Ni7Ge4 [Imm2]
functional: MACE-MPA-0 (machine-learned potential)
atomic volume: 12.4 Å^3/atom

Li2HgSiSSe3 [Cm], Cm order with 50% unlike pairs
functional: PET-OMat-S (machine-learned potential)
atomic volume: 24.2 Å^3/atom

Ti2Co3Al [P4/mmm], -2.25% biaxial strain in the (001) plane
functional: DFT (PBEsol)
atomic volume: 12.1 Å^3/atom

Zr2MnZn [P4/mmm], at 5 GPa
functional: PET-OMat-S (machine-learned potential)
atomic volume: 16.7 Å^3/atom

ordered WSe1.6Te0.4 [P3m1]
functional: rev-vdW-DF2
remark: doubtful: the cell isn't fully relaxed
atomic volume: 21.6 Å^3/atom

Rb2Na2Pb4SbAs3 [Cm], +2% biaxial strain in the (001) plane
functional: DFT (PBEsol)
atomic volume: 33.2 Å^3/atom

Al2Ga2S5Se [C2]
functional: SevenNet-l3i5 (machine-learned potential)
atomic volume: 18.7 Å^3/atom

Al4NAs3 [Amm2], at 8 GPa
functional: PET-MAD-S 1.6 (machine-learned potential)
atomic volume: 17.7 Å^3/atom

TaCoAg [Cmcm], -0.8% uniaxial strain along [010]
functional: DFT (r2SCAN)
atomic volume: 15.2 Å^3/atom

ordered PbS0.75Te0.25 [Amm2]
functional: DFT (r2SCAN)
atomic volume: 28.9 Å^3/atom

YSc2Ga2N5 [R3m]
functional: DFT (PBEsol)
atomic volume: 11.1 Å^3/atom

Cs2U2O7 [C2/m], +0.75% biaxial strain in the (001) plane
functional: PET-OMat-S (machine-learned potential)
atomic volume: 20.8 Å^3/atom

AgNCO [Cmcm], at 2 GPa
functional: rev-vdW-DF2
atomic volume: 13.7 Å^3/atom

NbAu2 [P6/mmm]
functional: revTPSS
atomic volume: 16.9 Å^3/atom
measured: volume = 16.89 Å³/atom (diffraction)

hcp Kr, at 1.5 GPa
functional: HSE06+D3
atomic volume: 40.2 Å^3/atom

Hf3SSeTe4 [P3m1], -1.6% biaxial strain in the (0001) plane
functional: r2SCAN+D3(BJ)
atomic volume: 27.7 Å^3/atom

PtNi3Al4 [Im-3m]
functional: DFT (LDA)
atomic volume: 12.1 Å^3/atom

GaIn3AlN5 [R3m]
functional: r2SCAN+D3(BJ)-ATM
atomic volume: 13.6 Å^3/atom

ZrAgSn [Pnma]
functional: DFT (r2SCAN)
atomic volume: 20.8 Å^3/atom

Co2CuPtTi2Si6 [Pm]
functional: DFT (PBEsol)
remark: doubtful: the cell's symmetry or starting geometry may have kept it from a lower structure
atomic volume: 14.6 Å^3/atom

Mg3ZnCd2S4Se2 [P1]
functional: DFT (PBEsol)
atomic volume: 23.7 Å^3/atom

GdLa2O4Cl [P4/mmm]
functional: SevenNet-l3i5 (machine-learned potential)
atomic volume: 19.2 Å^3/atom

HgBe4S2Te3 [R3m]
functional: PET-OMAD-S (machine-learned potential)
atomic volume: 20.6 Å^3/atom

GaAlPAs [P3m1], +1.5% biaxial strain in the (0001) plane
functional: BEEF-vdW
atomic volume: 22.9 Å^3/atom